DFT results

With HLE16, we obtain for KRbU2O6 (Fm-3m, no. 225) a strong-absorption onset (α = 10 μm⁻¹) of 1.681 eV, a R(589 nm) of 21.94 %, a real part of the complex refractive index at 589 nm of 2.578, a k (589 nm) of 0.639, a real part of the complex refractive index at 193 nm of 0.753 and a k (193 nm) of 0.941.
With rev-vdW-DF2, we obtain for 2H-tungsten ditelluride (at 4 GPa) a strong-absorption onset (α = 10 μm⁻¹) of 1.379 eV, a R(589 nm) of 47.96 %, a real part of the complex refractive index at 589 nm of 4.948, a k (589 nm) of 1.629, a real part of the complex refractive index at 193 nm of 1.656 and a k (193 nm) of 2.310.
With GGA-PBEsol, we obtain for Na2AlH5 (P4/mmm, no. 123) (+2.4% biaxial strain in the (110) plane) a strong-absorption onset (α = 10 μm⁻¹) of 4.546 eV, a R(589 nm) of 9.874 %, a real part of the complex refractive index at 589 nm of 1.916, a k (589 nm) of 0.001, a real part of the complex refractive index at 193 nm of 2.249 and a k (193 nm) of 1.762.
With HSE06+D3(BJ), we obtain for As4Se2S3 (C2/c, no. 15) (-2.4% uniaxial strain along [100]) a strong-absorption onset (α = 10 μm⁻¹) of 2.145 eV, a R(589 nm) of 33.61 %, a real part of the complex refractive index at 589 nm of 3.717, a real part of the complex refractive index at 193 nm of 2.075 and a k (193 nm) of 1.877.
With r²SCAN+D3(BJ), we obtain for PtZr2S3Se3 (R3, no. 146) a strong-absorption onset (α = 10 μm⁻¹) of 1.436 eV, a R(589 nm) of 37.48 %, a real part of the complex refractive index at 589 nm of 3.680, a k (589 nm) of 1.282, a real part of the complex refractive index at 193 nm of 1.741 and a k (193 nm) of 1.608.
With BEEF-vdW, we obtain for Ag3SnF7 (R3m, no. 160) a strong-absorption onset (α = 10 μm⁻¹) of 3.665 eV, a R(589 nm) of 9.236 %, a real part of the complex refractive index at 589 nm of 1.862, a k (589 nm) of 0.119, a real part of the complex refractive index at 193 nm of 1.767 and a k (193 nm) of 0.369.
Calculations on Ag2HgSiS4 (Pmn2_1, no. 31) (-1.5% biaxial strain in the (001) plane) with HSE yield a strong-absorption onset (α = 10 μm⁻¹) of 3.286 eV, a R(589 nm) of 19.60 %, a real part of the complex refractive index at 589 nm of 2.588, a k (589 nm) of 0.044, a real part of the complex refractive index at 193 nm of 2.425 and a k (193 nm) of 1.221.
Calculations on lithium oxide (Pnma, no. 62) with LAK yield a strong-absorption onset (α = 10 μm⁻¹) of 7.226 eV, a R(589 nm) of 6.122 %, a real part of the complex refractive index at 589 nm of 1.657, a k (589 nm) of 0.000, a real part of the complex refractive index at 193 nm of 1.968 and a k (193 nm) of 0.000. When Li2O (Fm-3m) is measured, the refractive index is 1.644 (at 589 nm, handbook value).
Calculations on lutetium(III) telluride (R-3m, no. 166) with r²SCAN yield a strong-absorption onset (α = 10 μm⁻¹) of 2.264 eV, a R(589 nm) of 32.77 %, a real part of the complex refractive index at 589 nm of 3.669, a k (589 nm) of 0.178, a real part of the complex refractive index at 193 nm of 1.843 and a k (193 nm) of 1.650.
Calculations on H4GeNBr3 (R3, no. 146) (on the lattice of H4GeNCl3) with r²SCAN+D3(BJ) yield a strong-absorption onset (α = 10 μm⁻¹) of 2.177 eV, a R(589 nm) of 23.68 %, a real part of the complex refractive index at 589 nm of 2.873, a k (589 nm) of 0.241, a real part of the complex refractive index at 193 nm of 1.897 and a k (193 nm) of 0.783.
With HSE, we obtain for In2SnF4 (I4/mmm, no. 139) a strong-absorption onset (α = 10 μm⁻¹) of 2.826 eV, a R(589 nm) of 20.53 %, a real part of the complex refractive index at 589 nm of 2.657, a k (589 nm) of 0.000, a real part of the complex refractive index at 193 nm of 1.413 and a k (193 nm) of 0.820.
With GGA-PBEsol, we obtain for Pb3MoO6 (C2/m, no. 12) a strong-absorption onset (α = 10 μm⁻¹) of 1.930 eV, a R(589 nm) of 36.43 %, a real part of the complex refractive index at 589 nm of 3.858, a k (589 nm) of 0.822, a real part of the complex refractive index at 193 nm of 1.998 and a k (193 nm) of 1.455.
Calculations on CdSnBr6 (R-3, no. 148) with LAK yield a strong-absorption onset (α = 10 μm⁻¹) of 2.486 eV, a R(589 nm) of 17.67 %, a real part of the complex refractive index at 589 nm of 2.433, a k (589 nm) of 0.186, a real part of the complex refractive index at 193 nm of 2.188 and a k (193 nm) of 0.899.
With r²SCAN, we obtain for WTeO6 (P3, no. 143) a strong-absorption onset (α = 10 μm⁻¹) of 3.161 eV, a R(589 nm) of 19.71 %, a real part of the complex refractive index at 589 nm of 2.597, a k (589 nm) of 0.000, a real part of the complex refractive index at 193 nm of 1.351 and a k (193 nm) of 1.075.
With r²SCAN, we obtain for chalcopyrite zinc tin phosphide (I-42d, no. 122) (+2% biaxial strain in the (001) plane) a strong-absorption onset (α = 10 μm⁻¹) of 2.120 eV, a R(589 nm) of 37.49 %, a real part of the complex refractive index at 589 nm of 4.110, a k (589 nm) of 0.437, a real part of the complex refractive index at 193 nm of 1.506 and a k (193 nm) of 2.552.
With HSE, we obtain for SrTaNO2 (Pmc2_1, no. 26) (-2% uniaxial strain along [010]) a strong-absorption onset (α = 10 μm⁻¹) of 3.868 eV, a R(589 nm) of 16.98 %, a real part of the complex refractive index at 589 nm of 2.402, a k (589 nm) of 0.000, a real part of the complex refractive index at 193 nm of 2.280 and a k (193 nm) of 0.919.
With sX-LDA, we obtain for body-centered cubic silver phosphate (-1.6% uniaxial strain along [001]) a strong-absorption onset (α = 10 μm⁻¹) of 4.950 eV, a R(589 nm) of 10.22 %, a real part of the complex refractive index at 589 nm of 1.939, a k (589 nm) of 0.022, a real part of the complex refractive index at 193 nm of 2.320 and a k (193 nm) of 0.484. When unstrained Ag3PO4 (P-43n) is measured, the refractive index is 1.975 (powder, at 589 nm, grain immersion in index oils).
Calculations on SrSnO3 (Imma) (-2% biaxial strain in the (100) plane) with r²SCAN yield a strong-absorption onset (α = 10 μm⁻¹) of 4.373 eV, a R(589 nm) of 10.98 %, a real part of the complex refractive index at 589 nm of 1.992, a k (589 nm) of 0.000, a real part of the complex refractive index at 193 nm of 2.274 and a k (193 nm) of 0.291.
With r²SCAN, we obtain for CsScSe2 (Immm, no. 71) (at 8 GPa) a strong-absorption onset (α = 10 μm⁻¹) of 2.494 eV, a R(589 nm) of 23.15 %, a real part of the complex refractive index at 589 nm of 2.851, a k (589 nm) of 0.095, a real part of the complex refractive index at 193 nm of 1.742 and a k (193 nm) of 1.226.
Calculations on SrBi2O6 (P-31m, no. 162) (+3% uniaxial strain along [11-20], other dimensions held) with GW (G₀W₀@r²SCAN) yield a strong-absorption onset (α = 10 μm⁻¹) of 3.435 eV, a R(589 nm) of 12.45 %, a real part of the complex refractive index at 589 nm of 2.090, a k (589 nm) of 0.000, a real part of the complex refractive index at 193 nm of 1.988 and a k (193 nm) of 0.615.
With TASK, we obtain for Hg2ZnSeTe2 (P3m1) (at 2 GPa) a strong-absorption onset (α = 10 μm⁻¹) of 1.962 eV, a R(589 nm) of 29.86 %, a real part of the complex refractive index at 589 nm of 3.276, a real part of the complex refractive index at 193 nm of 1.915 and a k (193 nm) of 1.819.
Calculations on Cu2ZnSiTe4 (P1, no. 1) with GGA-PBEsol yield a strong-absorption onset (α = 10 μm⁻¹) of 1.223 eV, a R(589 nm) of 36.53 %, a real part of the complex refractive index at 589 nm of 3.769, a k (589 nm) of 1.004, a real part of the complex refractive index at 193 nm of 1.500 and a k (193 nm) of 2.273.
With HSE, we obtain for YScO3 (Pnma) (+1.5% uniaxial strain along [100]) a strong-absorption onset (α = 10 μm⁻¹) of 6.595 eV, a R(589 nm) of 11.24 %, a real part of the complex refractive index at 589 nm of 2.009, a k (589 nm) of 0.000, a real part of the complex refractive index at 193 nm of 2.723 and a k (193 nm) of 0.046.
Calculations on Y2ScInN4 (I-4m2, no. 119) with AM05 yield a strong-absorption onset (α = 10 μm⁻¹) of 1.730 eV, a R(589 nm) of 33.33 %, a real part of the complex refractive index at 589 nm of 3.603, a k (589 nm) of 0.655, a real part of the complex refractive index at 193 nm of 2.111 and a k (193 nm) of 1.774.
Calculations on Au2CdSiSe4 (Pmn21) with GW (G₀W₀@HSE06) yield a strong-absorption onset (α = 10 μm⁻¹) of 3.167 eV, a R(589 nm) of 24.11 %, a real part of the complex refractive index at 589 nm of 2.930, a k (589 nm) of 0.000, a real part of the complex refractive index at 193 nm of 2.131 and a k (193 nm) of 1.752.
Calculations on selenium dioxide (P4_2/mbc, no. 135) (-3.6% uniaxial strain along [100], other dimensions held) with HSE06+D3(BJ) yield a strong-absorption onset (α = 10 μm⁻¹) of 5.394 eV, a R(589 nm) of 11.79 %, a real part of the complex refractive index at 589 nm of 2.046, a k (589 nm) of 0.000, a real part of the complex refractive index at 193 nm of 2.826 and a k (193 nm) of 1.173. In experiments on unstrained SeO2 (P42/mbc), the refractive index is 1.76 (at 589 nm).
With GGA-PBEsol, we obtain for GaAlO3 (Pnma, no. 62) (on the lattice of ScAlO3) a strong-absorption onset (α = 10 μm⁻¹) of 3.564 eV, a R(589 nm) of 14.54 %, a real part of the complex refractive index at 589 nm of 2.232, a k (589 nm) of 0.001, a real part of the complex refractive index at 193 nm of 2.065 and a k (193 nm) of 0.570.
With MGGAC, we obtain for CsO2I (C2/c, no. 15) a strong-absorption onset (α = 10 μm⁻¹) of 4.399 eV, a R(589 nm) of 11.59 %, a real part of the complex refractive index at 589 nm of 2.033, a k (589 nm) of 0.000, a real part of the complex refractive index at 193 nm of 1.517 and a k (193 nm) of 0.768.
Calculations on CHN (I4mm, no. 107) (at 2 GPa) with rMGGAC yield a strong-absorption onset (α = 10 μm⁻¹) of 7.388 eV, a R(589 nm) of 5.529 %, a real part of the complex refractive index at 589 nm of 1.615, a k (589 nm) of 0.000, a real part of the complex refractive index at 193 nm of 1.949 and a k (193 nm) of 0.000.
Calculations on KRhGeS4 (Imma, no. 74) with GGA-PBEsol yield a strong-absorption onset (α = 10 μm⁻¹) of 1.593 eV, a R(589 nm) of 39.26 %, a real part of the complex refractive index at 589 nm of 3.993, a k (589 nm) of 1.168, a real part of the complex refractive index at 193 nm of 1.691 and a k (193 nm) of 1.815.
With TASK, we obtain for PtN2O2 (R-3m, no. 166) (+2.4% uniaxial strain along [1-100]) a strong-absorption onset (α = 10 μm⁻¹) of 2.661 eV, a R(589 nm) of 18.94 %, a real part of the complex refractive index at 589 nm of 2.541, a k (589 nm) of 0.000, a real part of the complex refractive index at 193 nm of 1.587 and a k (193 nm) of 0.696.
Calculations on cobalt(III) chloride (C2/m, no. 12) with HSE yield a strong-absorption onset (α = 10 μm⁻¹) of 3.352 eV, a R(589 nm) of 16.75 %, a real part of the complex refractive index at 589 nm of 2.386, a k (589 nm) of 0.000, a real part of the complex refractive index at 193 nm of 1.231 and a k (193 nm) of 0.860.